Simulation summary

In the lab, HgSe (F-43m) shows a volume of 27.98 Å³/atom (diffraction). r2SCAN gives wurtzite mercury selenide (No. 186) a V/N of 30 Å³/atom.

HSE06 predicts that trigonal CdBe7S5Se3 (No. 156) has a V/N of 17 Å³/atom.

LDA gives hexagonal ReRu2 (No. 194) a V/N of 13 Å³/atom.

TM gives tetragonal ZrTaSi (No. 129) a V/N of 18 Å³/atom.

r2SCAN predicts that orthorhombic Cr2InB2 (No. 65) (uniaxial strain ε = +1.5% along [010]) has a V/N of 11 Å³/atom.

PBEsol+D3(BJ) predicts that monoclinic NaAuP2 (No. 8) has a V/N of 21 Å³/atom.

HSE06 gives tetragonal ordered HgS0.8Se0.2 (No. 139) a V/N of 22 Å³/atom.

SevenNet-0 (machine-learned potential) gives monoclinic LuScN2 (No. 12) a V/N of 13 Å³/atom.

r2SCAN predicts that tetragonal BiCuSeO (No. 129) (+0.75% isotropic strain within the (001) plane) has a V/N of 17 Å³/atom.

PBEsol predicts that monoclinic ordered Ca2SiSe3.5S0.5 (No. 6) (+1.6% isotropic strain within the (100) plane) has a V/N of 25 Å³/atom.

In the lab, KNbO3 (P4mm) shows a volume of 12.98 Å³/atom (diffraction). optB88-vdW gives rhombohedral KNbO3 (potassium niobate) (No. 148) a V/N of 15 Å³/atom.

PBEsol gives tetragonal Rh4Co (No. 87) a V/N of 13 Å³/atom.

LDA predicts that cubic Na3PoF (No. 221) has a V/N of 20 Å³/atom.

r2SCAN gives Hf3Rh6ZnGa2 (Immm) a V/N of 15 Å³/atom.

Experiment gives unstrained ZnTe (P63mc) a volume of 27.59 Å³/atom (diffraction). r²SCAN+D3(BJ) gives wurtzite ZnTe (P63mc) (+1.5% biaxial strain in the (10-10) plane) a V/N of 29 Å³/atom.

PBEsol predicts that orthorhombic Y3PS2 (No. 71) has a V/N of 21 Å³/atom.

PBEsol predicts that cubic NaCdP (No. 216) has a V/N of 21 Å³/atom.

r²SCAN+D3(BJ) predicts that ZrTi2SnS8 (P2/m) (+0.75% biaxial strain in the (001) plane) has a V/N of 21 Å³/atom.

Measurements on BaIn2O4 (P21/c) at ambient pressure find a volume of 14.68 Å³/atom (diffraction). MACE-MPA-0 (machine-learned potential) gives cubic BaIn2O4 (No. 227) (at 6 GPa) a V/N of 16 Å³/atom.

PBEsol predicts that rhombohedral BaSrPtGa (No. 160) has a V/N of 35 Å³/atom.

PBEsol gives rhombohedral Be3CdSeTe3 (No. 160) a V/N of 23 Å³/atom.

MACE-MPA-0 (machine-learned potential) gives trigonal CsKPH (No. 156) a V/N of 33 Å³/atom.

r2SCAN gives triclinic MgZn2In2Se6 (No. 1) (-1% isotropic strain within the (100) plane) a V/N of 26 Å³/atom.

PET-OMat-S (machine-learned potential) gives PbSiGe2 (C2/m) (+3% uniaxial strain along [010]) a V/N of 27 Å³/atom.